Computed values

* HfNbS4 [P-4m2]: r2SCAN meta-GGA density of states within about 0.2 eV of the Fermi energy 0.733 states/eV per atom
* MnFePdPt [Pmm2], on the lattice of MnFePdNi: RPBE density of states within about 0.2 eV of the Fermi energy 0.762 states/eV per atom, average Fermi velocity 3.628 10⁵ m/s, electron spin polarization in an energy window around EF -54.53 %, maximum local spin moment 3.654 Bohr magnetons
* hexagonal MoPtSe4 [P-6m2]: r2SCAN meta-GGA density of states within about 0.2 eV of the Fermi energy 0.509 states/eV per atom
* cubic AlFe2Si [Fm-3m]: DFT-LDA density of states within about 0.2 eV of the Fermi energy 0.735 states/eV per atom, average Fermi velocity 3.360 10⁵ m/s
* monoclinic TaIrS4 [P2/m]: r2SCAN+rVV10 density of states within about 0.2 eV of the Fermi energy 0.213 states/eV per atom
* hexagonal LiZn2 [P6/mmm]: r2SCAN meta-GGA density of states within about 0.2 eV of the Fermi energy 0.255 states/eV per atom, average Fermi velocity 10.32 10⁵ m/s
* orthorhombic TiTaO4 [Cmmm], lattice fixed to that of TiVO4: r2SCAN meta-GGA density of states within about 0.2 eV of the Fermi energy 0.519 states/eV per atom
* B2 FeAl: r2SCAN meta-GGA density of states within about 0.2 eV of the Fermi energy 1.031 states/eV per atom, average Fermi velocity 3.193 10⁵ m/s, electron spin polarization in an energy window around EF -81.66 %, maximum local spin moment 0.867 Bohr magnetons; vs measured: ordered moment = 0 μB (for Fe)
* hexagonal RbAu5 [P6/mmm]: r2SCAN+D3(BJ) density of states within about 0.2 eV of the Fermi energy 0.209 states/eV per atom
* trigonal Ge2SbGaTe5 [P3m1], +1% isotropic strain within the (0001) plane: rev-vdW-DF2 (remark: doubtful) density of states within about 0.2 eV of the Fermi energy 0.248 states/eV per atom
* tetragonal Zr2Cd [I4/mmm]: DFT (PBE) density of states within about 0.2 eV of the Fermi energy 0.842 states/eV per atom, average Fermi velocity 3.435 10⁵ m/s
* MoReSTe3 [P3m1]: rSCAN density of states within about 0.2 eV of the Fermi energy 0.456 states/eV per atom
* tetragonal In2AsBi [P-4m2]: PBEsol+D3(BJ) density of states within about 0.2 eV of the Fermi energy 0.437 states/eV per atom, average Fermi velocity 9.487 10⁵ m/s
* orthorhombic CoPd2Ni3 [Amm2], -3.6% isotropic strain within the (001) plane: DFT-LDA density of states within about 0.2 eV of the Fermi energy 1.379 states/eV per atom, electron spin polarization in an energy window around EF -73.16 %, maximum local spin moment 1.837 Bohr magnetons
* TaNbCN [P3m1], +1% uniaxial strain along [1-100]: DFT (PBE) density of states within about 0.2 eV of the Fermi energy 0.525 states/eV per atom, average Fermi velocity 3.639 10⁵ m/s, strain energy Es 1.518 meV/atom, σ (uniaxial, tension positive) 4.495 GPa
* TiRh [Pm-3m], on the lattice of TiCo: DFT (PBE) density of states within about 0.2 eV of the Fermi energy 1.270 states/eV per atom, average Fermi velocity 3.711 10⁵ m/s, elastic stiffness coefficient c11 262.7 GPa, elastic stiffness coefficient c12 361.6 GPa, elastic stiffness coefficient c44 99.70 GPa